Computed values

1. V2O5, nanosheet, -0.75% biaxial strain in its plane: GGA-PBE ΔE vs. the undeformed cell 0.966 meV per atom, mean in-plane stress (σ_xx + σ_yy)/2 (negative in compression) -1.143 N/m
2. NaTlO2 in R-3m: HSE06@PBE calculated electronic band gap 1.77 eV
3. GeSi5 in P3m1, at 2 GPa: GGA-PBEsol ΔV/V_0 -2.100 %
4. GaSc2N3 in P-3m1: GGA-PBE formation energy from the elements -1.25 eV per atom
5. AuGaTe2 in P3m1, -2% biaxial strain in the (0001) plane: LDA (remark: doubtful) Fermi-surface average of v_F 3.693 10⁵ m/s
6. GeS2 in I-42d, +1% uniaxial strain along [110]: PET-OMat-S (machine-learned potential) ΔE vs. the undeformed cell 0.146 meV per atom, axial stress under uniaxial loading (tensile positive) 0.172 GPa
7. TaHf2NbC4 in Pmmm: GGA-PBEsol density of states within about 0.2 eV of the Fermi energy 0.397 states/eV per atom
8. PbBr2 in Cmce, +1% biaxial strain in the (001) plane, other dimensions held: rev-vdW-DF2 (remark: without LO-TO splitting) highest Γ-point phonon frequency 140 cm^-1
9. ordered ReS0.5Se0.5Te in P3m1: GGA-PBEsol calculated electronic band gap 0.00 eV
10. KF in Fm-3m, -1% uniaxial strain along [001]: PBE+D3(BJ) ΔE vs. the undeformed cell 0.415 meV per atom, axial stress under uniaxial loading (tensile positive) -0.705 GPa
11. L10 NiFe in P4/mmm: LDA net magnetic moment μ 1.59 μB per atom; vs observed: Fe0.5Ni0.5 (alloy, Fm-3m): saturation moment per atom = 1.56 μB (single crystal, 300 K, disordered, volume magnetization)
12. cubic SrSnO3 in Pm-3m, at 4 GPa: LDA electron effective mass 0.21 mₑ
13. AlBAsSb in R3m, +0.75% biaxial strain in the (0001) plane: PET-OMat-S (machine-learned potential) (remark: doubtful: it relaxed to a cell whose proportions differ from the given one's by over 8%) ΔE vs. the undeformed cell 0.127 meV per atom, mean in-plane stress σ_∥ (positive = tensile) 0.203 GPa
14. MgGeAs2 in I-42d, on the lattice of CdGeAs2: MS2 hole effective mass m_h* harmonically averaged over directions 0.199 mₑ
15. MnZnTe2 in R-3m, +2.4% uniaxial strain along [0001]: GGA-PBEsol average transverse strain -1.019 %
16. t-Se: GGA-PBE volumetric mass density 4.531 g/cm³, mean distance to the closest neighbouring atom 2.407 Å, unit cell dimension c 5.056 Å, average distance from the Se site to its 2 nearest neighbors 2.407 Å; vs observed: density = 4.81 g/cm³ (hexagonal chains, 298 K), a = 4.364, c = 4.959 Å (grey, hexagonal (A8), 293 K)
17. Nb6SiC2N3 in Amm2, -0.8% uniaxial strain along [001]: r²SCAN density of states within about 0.4 eV of the Fermi energy 0.490 states/eV per atom, ΔE vs. the undeformed cell 0.829 meV per atom, axial stress under uniaxial loading (tensile positive) -2.255 GPa
18. Zr2NiZnAl2 in C2/m: PET-OMAD-S (machine-learned potential) cell volume per atom 16.4 A^3/atom
19. aphthitalite (K1.5Na0.5SO4), +2.4% biaxial strain in the (10-10) plane: optB88-vdW ΔE vs. the undeformed cell 4.347 meV per atom, mean in-plane stress σ_∥ (positive = tensile) 1.885 GPa
20. MoRu4 in P-6m2: GGA-PBEsol calculated electronic band gap 0.00 eV
21. half-Heusler MnPdSb, spins ferromagnetic: AM05 net magnetic moment μ 1.36 μB per atom; vs observed: MnPdSb (C1b, F-43m): saturation moment per atom = 1.32 μB
22. NbPtTe4 in P2/m, at 3 GPa: LDA density of states within about 0.2 eV of the Fermi energy 0.651 states/eV per atom
23. TiSiO4 in P63mc, on the lattice of SnSiO4: AM05 (remark: doubtful) hole effective mass m_h* harmonically averaged over directions 1.671 mₑ
24. wurtzite GaAs, +2.4% uniaxial strain along [11-20]: Tersoff (force field) (remark: without LO-TO splitting) highest Γ-point phonon frequency 345 cm^-1; vs observed: GaAs (P63mc): highest zone-centre phonon = 267 cm⁻¹ (nanostructure, Raman scattering at room temperature)